Simulation summary

| crystal | space group | system | measured | theory | result |
|---|---|---|---|---|---|
| trirutile-type MgBi2O6 | - | +0.5% biaxial strain in the (001) plane | unstrained MgBi2O6 (P42/mnm): optical gap = 1.8 eV (diffuse reflectance) | CAM-B3LYP | calculated smallest direct gap 3.995 eV |
| Hf2PtS6 | P-3m1 | +1% uniaxial strain along [11-20] | - | r²SCAN50+SOC | calculated smallest direct gap 4.577 eV |
| MgSbTe2Br | C2/m | - | - | r²SCAN0 | calculated smallest direct gap 2.689 eV |
| SrCaMgS3 | C2/c | on the lattice of SrCaMgSe3 | - | CAM-B3LYP | calculated smallest direct gap 6.207 eV |
| AgInS2 | P-4m2 | - | AgInS2 (chalcopyrite, I-42d): band gap = 1.9 eV | CAM-B3LYP | calculated smallest direct gap 4.073 eV |
| MgZn5Se2Te4 | P3m1 | - | - | HSE06 | calculated smallest direct gap 1.730 eV |
| In2B3N5 | I-4m2 | at 2 GPa | - | DD-PBE0 | calculated smallest direct gap 1.653 eV |
| Sc2InAlN4 | R3m | +2.25% biaxial strain in the (0001) plane, other dimensions held | - | r2SCAN | calculated smallest direct gap 2.133 eV |
| Al3GaP2As2 | Pmm2 | - | - | r²SCANh | calculated smallest direct gap 2.246 eV |
| MgPdO3 | P6_322 | - | - | HSE06 | calculated smallest direct gap 3.233 eV; hole eff. mass (directional harmonic avg.) 2.556 m_e |
| wurtzite BN | - | +1.5% shear strain between [11-20] and [1-100] | BN (hexagonal (h-BN), P63/mmc): smallest direct gap = 6.45 eV (film, doped, 300 K, photocurrent excitation spectroscopy) | DD-r²SCANH | calculated smallest direct gap 10.89 eV |
| BaSr2S3 | Immm | - | - | GW (G0W0@PBEsol) | calculated smallest direct gap 3.075 eV |
| triclinic Mg2V2O7 | - | +1.6% uniaxial strain along [100] | - | LDA | calculated smallest direct gap 2.707 eV |
| AlBAs2 | P-4m2 | - | - | r2SCAN | calculated smallest direct gap 1.015 eV |
| CdTiSO6 | P312 | - | - | GW (G0W0@r²SCAN) | calculated smallest direct gap 4.287 eV |
| WZ AlAs | - | - | AlAs (zinc blende, F-43m): smallest direct gap = 2.9 eV (photoresponse of surface barrier contact) | RS-DDH | calculated smallest direct gap 2.433 eV |